monoclinic indium gallium arsenide (InGaAs2) [Cm] (+0.8% uniaxial strain along [010]) was studied in PBE0, where its calculated lowest direct band-gap energy E_dir equals 1.378 eV. As measured, unstrained Ga0.5In0.5As (alloy, F-43m) has a band gap of 0.81 eV. beta-LiAlH4 (+1% uniaxial strain along [001]) was studied in LAK, where its calculated lowest direct band-gap energy E_dir equals 4.960 eV. monoclinic MgGeO3 [C2/m] was studied in GW (G₀W₀@PBE), where its calculated lowest direct band-gap energy E_dir equals 4.984 eV. Experiment gives MgGeO3 (Pbca) an optical gap of 5.68 eV (polycrystal, 295 K, diffuse reflectance). Within PBE0, cubic AlB3P4 [P-43m] is found to have a calculated lowest direct band-gap energy E_dir of 2.326 eV. orthorhombic GeTiO4 [Cmmm] was studied in r²SCAN, where its calculated lowest direct band-gap energy E_dir equals 1.729 eV. Within HSE06@PBE, GaAl3O6 [R3] (+2.4% biaxial strain in the (0001) plane, other dimensions held) is found to have a calculated lowest direct band-gap energy E_dir of 5.635 eV. Experiment gives GaAl3O6 (alloy, R-3c) a band gap of 7.88 eV (film, XPS energy-loss onset). Within HSEsol, a two-dimensional (2D) nanosheet of PbTiCl3I3 (-0.8% biaxial strain in its plane) is found to have a calculated lowest direct band-gap energy E_dir of 2.216 eV. Within HSE06@PBE, a two-dimensional (2D) nanosheet of Pb2SSe is found to have a calculated lowest direct band-gap energy E_dir of 1.701 eV. antifluorite Na2O (+3% shear strain between [001] and [110]) was studied in r²SCAN+D3(BJ), where its calculated lowest direct band-gap energy E_dir equals 2.756 eV. Within HSE06@PBE, orthorhombic magnesium zinc oxide (Mg2Zn3O5) [Imm2] (+1% biaxial strain in the (001) plane, other dimensions held) is found to have a calculated lowest direct band-gap energy E_dir of 3.180 eV. As measured, Zn0.6Mg0.4O (alloy, wurtzite, P63mc) has an optical gap of 4.35 eV (film, 298 K, approximate, excitonic absorption edge, barrier layers, optical transmittance). tetragonal indium gallium aluminum nitride (InGaAl2N4) [P-42m] (-1% uniaxial strain along [100]) was studied in HSE06@PBE, where its calculated lowest direct band-gap energy E_dir equals 2.903 eV. Within HSE06@PBE, CdZnSeTe [P3m1] (on the lattice of MgZnSeTe) is found to have a calculated lowest direct band-gap energy E_dir of 1.679 eV. orthorhombic indium aluminum nitride (In2AlN3) [Imm2] was studied in PBEsol, where its calculated lowest direct band-gap energy E_dir equals 0.547 eV. InGaN2 [Pna21] was studied in LDA, where its calculated lowest direct band-gap energy E_dir equals 0.682 eV. When In0.5Ga0.5N (alloy, wurtzite, P63mc) is measured, the band gap is 1.75 eV (film, 295 K, optical absorption). Within HSE06@PBE, orthorhombic barium calcium arsenide (Ba2CaAs2) [Cmc2_1] (+1.2% biaxial strain in the (001) plane) is found to have a calculated lowest direct band-gap energy E_dir of 1.604 eV. Within GFN1-xTB (tight binding), rhombohedral B6N5As [R32] is found to have a calculated lowest direct band-gap energy E_dir of 1.938 eV. trigonal WMo3S3Se5 [P3m1] (+1.5% shear strain between [0001] and [1-100]) was studied in GFN1-xTB (tight binding) (remark: doubtful: it relaxed to a cell whose proportions differ from the given one's by over 8%), where its calculated lowest direct band-gap energy E_dir equals 0.190 eV. Within rev-vdW-DF2, 4H-GaSe is found to have a calculated lowest direct band-gap energy E_dir of 0.672 eV. Experimentally, GaSe (P63mc) has a band gap of 2.3 eV (film, 3 layers, 77 K, scanning tunnelling spectroscopy). Within PBEsol, orthorhombic Sn2GeSiO8 [Cmm2] (+3% biaxial strain in the (010) plane, other dimensions held) is found to have a calculated lowest direct band-gap energy E_dir of 0.650 eV. trigonal Mg2AsI [P3m1] (-2.25% biaxial strain in the (10-10) plane) was studied in LDA, where its calculated lowest direct band-gap energy E_dir equals 1.535 eV. monoclinic lutetium tantalum oxide (LuTaO4) [Pc] was studied in HSE06@PBE, where its calculated lowest direct band-gap energy E_dir equals 5.667 eV. hexagonal indium gallium telluride (InGaTe2) [P-6m2] was studied in PBE+D3(BJ), where its calculated lowest direct band-gap energy E_dir equals 0.209 eV. rhombohedral silver tantalum oxide (AgTaO3) [R-3c] (+0.75% uniaxial strain along [0001]) was studied in HSE06, where its calculated lowest direct band-gap energy E_dir equals 3.259 eV. Within HSE06, a two-dimensional (2D) nanosheet of zirconium tin sulfide (ZrSn3S8) (+2.4% biaxial strain in its plane) is found to have a calculated lowest direct band-gap energy E_dir of 1.955 eV. cubic RuTe2 (+3% biaxial strain in the (001) plane) was studied in WC (remark: doubtful: the gap is so narrow that the bands may be crossed or inverted), where its calculated lowest direct band-gap energy E_dir equals 0.328 eV. Within GW (G₀W₀@PBE), trigonal magnesium cadmium zinc oxide (MgCdZnO3) [P3m1] (-1% biaxial strain in the (11-20) plane) is found to have a calculated lowest direct band-gap energy E_dir of 2.433 eV. rhombohedral lead bismuth tin oxide (PbBi2SnO6) [R3] was studied in HSE06, where its calculated lowest direct band-gap energy E_dir equals 3.351 eV. Within PBEsol, Sr2ScTaO6 [Amm2] is found to have a calculated lowest direct band-gap energy E_dir of 1.453 eV. Within HSE06+D3(BJ), rhombohedral In2PAs [R3m] is found to have a calculated lowest direct band-gap energy E_dir of 0.827 eV. cubic barium zinc molybdenum oxide (Ba2ZnMoO6) [Fm-3m] was studied in LDA, where its calculated lowest direct band-gap energy E_dir equals 2.346 eV. Li4PbO4 [Cmcm] was studied in vdW-DF-cx, where its calculated lowest direct band-gap energy E_dir equals 1.569 eV. tetragonal strontium aluminum tantalum oxide (Sr2AlTaO6) [P4/mmm] was studied in PBEsol, where its calculated lowest direct band-gap energy E_dir equals 1.629 eV.